Calculated properties

crystal  space group  system  functional  volume [Å³ per atom]  experiment
B₂NAs  P4̄m2  uniaxially strained by -0.8% along [001]  optPBE-vdW  9.8  -
ordered AlSb₀.₅As₀.₅  P4̄m2  superlattice with a 1 + 1 repeat  PBEsol  25.9  -
Mg₃Be₃S₅Te  P3m1  -  PBEsol  19.6  -
La2Ni3Ge  R-3m  -  r2SCAN  17.4  -
La2GaAl2Ge  P-6m2  -  rev-vdW-DF2  24.1  -
HfPtSe2Te2  Cm  -  SCAN+rVV10  25.8  -
Pd₃W  P6₃/mmc  -  HSE06  14.7  -
In₃GaAsBi₃  R3m  -  HISS  33.4  -
In₃TiN₄  Pm  -  HSE06  14.9  -
HfMg₄SiO₈  F4̄3m  -  PBEsol  10.5  -
TaMo4  I4/mmm  -  r2SCAN  16.1  -
molybdenum mononitride  P6₃/mmc  (112̄0) plane strained biaxially by +1.2%  MS-PBEl  10.2  unstrained MoN (P63mc): volume = 10.01 Å³/atom (diffraction)
high-pressure clinoenstatite (magnesium metasilicate)  -  (001) plane strained biaxially by -2.25%  PET-OMat-S (machine-learned potential)  10.1  unstrained MgSiO3 (Pbca): volume = 10.42 Å³/atom (diffraction)
CdNaKS₂  P2/c  -  PBEsol  32.5  -
CdSbAs  P3m1  -  PET-OMAD-S (machine-learned potential)  24.3  -
cristobalite-like germanium diselenide  I4̄2d  -  GAM  30.6  -
ZrTl₂F₆  P3̄m1  pressurized to 7.5 GPa  r2SCAN  14.8  -
Fe₂SrC₂  I4/mmm  -  HISS  12.5  -
AlIn₂NAs₂  Cm  -  r2SCAN  21.5  -
HgPO2I  P21/m  -  LDA  18.3  -
Zr4AuCu  I422  -  HSE06  20.2  -
HfBaAs₂O₈  P3̄  -  HSE06  16.0  -
GeSb₄STe₆  P3̄m1  -  LDA  28.8  -
TaPtZn2  P4mm  -  HSE06  15.2  -